Simulation summary

At the r2SCAN+rVV10 level, Ag_{Bi} in rhombohedral GeBi2Te4 (R-3m, #166) (substitution level 1/8) shows a unit-cell edge length a of 4.288 angstrom, a cell length c of 41.22 angstrom, a ⟨d⟩ from the doped site to its 6 NNs of 3.040 angstrom and a change in average atomic volume of -3.896 %.
At the r²SCAN level, Pd3Ni (P4/mmm) shows a unit-cell edge length a of 2.749 angstrom and a cell length c of 7.384 angstrom.
According to r²SCAN, monoclinic Pt-Cu-Al compound PtCu2Al (C2/m, #12) has a unit-cell edge length a of 9.075 angstrom, a length of lattice vector b of 2.781 angstrom, a cell length c of 4.319 angstrom, a ρ of 11.07 g cm⁻³, an average nearest-neighbor distance ⟨dNN⟩ of 2.560 angstrom and a conventional unit cell angle β of 106.1 deg.
At the r²SCAN level, SrCa2YPt (P4/mmm) shows a unit-cell edge length a of 5.760 angstrom and a cell length c of 5.471 angstrom.
At the r²SCAN level, monoclinic magnesium cadmium mercury telluride MgCd3Hg3Te7 (Cm, #8) shows a unit-cell edge length a of 8.032 angstrom, a length of lattice vector b of 4.637 angstrom and a cell length c of 26.55 angstrom.
At the r²SCAN level, Ga_{Pt} in orthorhombic Y-Pt-Al compound Y4PtAl3 (Pmm2, #25) (substitution level 1/4) shows a unit-cell edge length a of 3.921 angstrom, a length of lattice vector b of 4.379 angstrom, a cell length c of 11.33 angstrom, a ⟨d⟩ from the doped site to its 9 NNs of 3.033 angstrom and a change in average atomic volume of 0.603 %.
At the r²SCAN level, P substituting for Sn (site 1 of 2) in SnGe3Si (R3m) (1 in 6) shows a unit-cell edge length a of 4.068 angstrom, a cell length c of 50.35 angstrom, a ⟨d⟩ from the doped site to its 4 NNs of 2.401 angstrom and a change in average atomic volume of -1.847 %.
At the HSE06 level, low-temperature orthorhombic NaCN (Pmmn) shows a unit-cell edge length a of 3.638 angstrom, a length of lattice vector b of 5.502 angstrom, a cell length c of 4.855 angstrom, a ρ of 1.675 g cm⁻³, an average nearest-neighbor distance ⟨dNN⟩ of 1.606 angstrom and a closest atom–atom distance of 1.164 angstrom. Experimentally, it has a = 3.622, b = 5.447, c = 4.829 Å (5 K, powder diffraction, on the paper's own axes). Experimentally, NaCN (Fm-3m) has a density of 1.6 g/cm³ (298 K).
According to PBEsol, Al_{Ga} in rhombohedral Sc-Cu-Ga compound ScCu9Ga2 (R-3m, #166) (substitution level 1/8) has a unit-cell edge length a of 4.818 angstrom, a cell length c of 23.51 angstrom, a ⟨d⟩ from the doped site to its 16 NNs of 2.862 angstrom and a change in average atomic volume of -0.124 %.
According to r²SCAN, Hg_{Na} in juangodoyite Na2CuC2O6 (P2_1/c, #14) (substitution level 1/8) has a unit-cell edge length a of 5.581 angstrom, a length of lattice vector b of 8.138 angstrom, a cell length c of 6.183 angstrom, a ⟨d⟩ from the doped site to its 6 NNs of 2.452 angstrom and a change in average atomic volume of 0.805 %.
At the r²SCAN level, monoclinic BaCaGeS4 (P2_1/m, #11) shows a unit-cell edge length a of 6.654 angstrom, a length of lattice vector b of 6.760 angstrom and a cell length c of 8.395 angstrom.
At the r²SCAN level, I substituting for Te in Nb3AsTe3 (P63/m) (1 in 18) shows a unit-cell edge length a of 10.48 angstrom, a cell length c of 3.597 angstrom, a ⟨d⟩ from the doped site to its 4 NNs of 2.880 angstrom and a change in average atomic volume of 0.079 %.
According to r²SCAN, Pb_{Al} in cubic actinium vanadium aluminum oxide Ac2VAlO6 (Fm-3m, #225) (substitution level 1/4) has a unit-cell edge length a of 7.949 angstrom, a ⟨d⟩ from the doped site to its 6 NNs of 2.061 angstrom and a change in average atomic volume of 4.776 %.
At the r²SCAN level, Ca substituting for Ir in IrO2 (P42/mnm) (1 in 8) shows a unit-cell edge length a of 4.555 angstrom, a cell length c of 3.183 angstrom, a ⟨d⟩ from the doped site to its 6 NNs of 2.166 angstrom and a change in average atomic volume of 3.692 %.
At the r²SCAN level, La2Pd2Cu (Immm) shows a unit-cell edge length a of 4.591 angstrom, a length of lattice vector b of 5.669 angstrom and a cell length c of 8.558 angstrom.
At the r²SCAN level, Tl_{Pb} (site 2 of 3) in monoclinic Pb4Sn4Se3Te5 (Cm, #8) (dopant: Tl, 25%) shows a unit-cell edge length a of 15.41 angstrom, a length of lattice vector b of 8.906 angstrom, a cell length c of 7.793 angstrom, a ⟨d⟩ from the doped site to its 6 NNs of 3.268 angstrom and a change in average atomic volume of -1.241 %.
According to r²SCAN, Cd substituting for Ga (site 1 of 2) in Sr3GaSb3 (P21/c) (1 in 8) has a unit-cell edge length a of 11.80 angstrom, a length of lattice vector b of 14.61 angstrom, a cell length c of 13.57 angstrom, a ⟨d⟩ from the doped site to its 4 NNs of 2.872 angstrom and a change in average atomic volume of 0.389 %.
At the r²SCAN level, I substituting for At (site 1 of 4) in CdAt3 (C2) (1 in 24) shows a unit-cell edge length a of 13.20 angstrom, a length of lattice vector b of 7.094 angstrom, a cell length c of 9.454 angstrom, a ⟨d⟩ from the doped site to its 2 NNs of 2.827 angstrom and a change in average atomic volume of -0.264 %.
At the r²SCAN level, Al_{Ni} in monoclinic magnesium nickel phosphide Mg3Ni4P4 (C2/m, #12) (substitution level 1/12) shows a unit-cell edge length a of 7.376 angstrom, a length of lattice vector b of 12.29 angstrom, a cell length c of 3.786 angstrom, a ⟨d⟩ from the doped site to its 10 NNs of 2.576 angstrom and a change in average atomic volume of 1.875 %.
At the r2SCAN+rVV10 level, trigonal ScGeSb3Te7 (P3m1, #156) shows a unit-cell edge length a of 4.234 angstrom and a cell length c of 24.10 angstrom.
According to r²SCAN, hexagonal Mg-In compound Mg3In (P6_3/mmc, #194) has a unit-cell edge length a of 6.319 angstrom and a cell length c of 5.133 angstrom.
According to HSE06, Cl substituting for O (site 4 of 4) in Ba2ZnSi2O7 (C2/c) (1 in 14) has a unit-cell edge length a of 8.502 angstrom, a length of lattice vector b of 10.91 angstrom, a cell length c of 8.760 angstrom, an average distance from the dopant atom to the nearest neighboring atom of 2.143 angstrom and a change in average atomic volume of 6.664 %.
According to HSE06, rhombohedral scandium rhenium oxide Sc6ReO12 (R-3, #148) has a unit-cell edge length a of 9.241 angstrom, a cell length c of 8.687 angstrom, a ρ of 5.024 g cm⁻³, an average nearest-neighbor distance ⟨dNN⟩ of 1.988 angstrom and a closest atom–atom distance of 1.907 angstrom. In the lab, it shows a = 9.248, c = 8.72 Å (single crystal, single-crystal X-ray diffraction).
According to r²SCAN, Bi substituting for S in Mg2AgInS4 (I-42m) (25% Bi) has a unit-cell edge length a of 6.141 angstrom, a cell length c of 10.96 angstrom, a ⟨d⟩ from the doped site to its 4 NNs of 2.860 angstrom and a change in average atomic volume of 8.900 %.
According to rVV10, orthorhombic neodymium telluride NdTe3 (Cmcm, #63) has a unit-cell edge length a of 4.440 angstrom, a length of lattice vector b of 26.40 angstrom, a cell length c of 4.431 angstrom, a ρ of 6.740 g cm⁻³, an average nearest-neighbor distance ⟨dNN⟩ of 3.197 angstrom and an average layer spacing d_avg of 13.20 angstrom. Experimentally, NdTe3 (Cmcm) has a = 4.35, b = 25.8, c = 4.35 Å (diffraction, on the paper's own axes).
According to HSE06, orthorhombic scandium indium nitride Sc2InN3 (Cmcm, #63) has a unit-cell edge length a of 4.549 angstrom, a length of lattice vector b of 13.62 angstrom, a cell length c of 4.540 angstrom, a ρ of 5.827 g cm⁻³, an average nearest-neighbor distance ⟨dNN⟩ of 2.225 angstrom and a closest atom–atom distance of 2.188 angstrom.
At the r²SCAN level, Zn_{Fe} (next to 3 Co, 7 Fe and 4 Ga) in rhombohedral Fe-Co-Ga compound Fe4CoGa2 (R-3m, #166) (substitution level 1/16) shows a unit-cell edge length a of 4.103 angstrom, a cell length c of 17.61 angstrom, a ⟨d⟩ from the doped site to its 14 NNs of 2.710 angstrom and a change in average atomic volume of 0.890 %.
According to HSE06, Bi substituting for Se in a sheet of Si2Se (1 in 16) has a unit-cell edge length a of 3.624 angstrom, a length of lattice vector b of 3.912 angstrom, a geometric thickness (center to center of the outermost atoms) of 7.449 angstrom, a ⟨d⟩ from the doped site to its 2 NNs of 2.651 angstrom and a ΔA_atom/A_atom of 0.418 %.
At the r²SCAN level, tetragonal lanthanum yttrium tin oxide La2Y2Sn2O (I4/mmm, #139) shows a unit-cell edge length a of 4.689 angstrom and a cell length c of 17.18 angstrom.
At the r²SCAN level, Al_{Ge} in monoclinic GeSi5 (Pm, #6) (substitution level 1/8) shows a unit-cell edge length a of 3.853 angstrom, a length of lattice vector b of 6.382 angstrom, a cell length c of 10.23 angstrom, a ⟨d⟩ from the doped site to its 4 NNs of 2.429 angstrom and a change in average atomic volume of 0.246 %.
At the HSE06 level, trigonal Sr2CN2F2 (P-3m1, #164) shows a unit-cell edge length a of 4.044 angstrom, a cell length c of 8.361 angstrom, a ρ of 3.552 g cm⁻³, an average nearest-neighbor distance ⟨dNN⟩ of 1.954 angstrom and a closest atom–atom distance of 1.226 angstrom.
According to r²SCAN, Pb substituting for Na (next to 4 As, 5 Na and 3 Tl) in Na2TlAs (P21/m) (1 in 24) has a unit-cell edge length a of 6.384 angstrom, a length of lattice vector b of 4.460 angstrom, a cell length c of 7.913 angstrom, a ⟨d⟩ from the doped site to its 12 NNs of 3.408 angstrom and a change in average atomic volume of 1.318 %.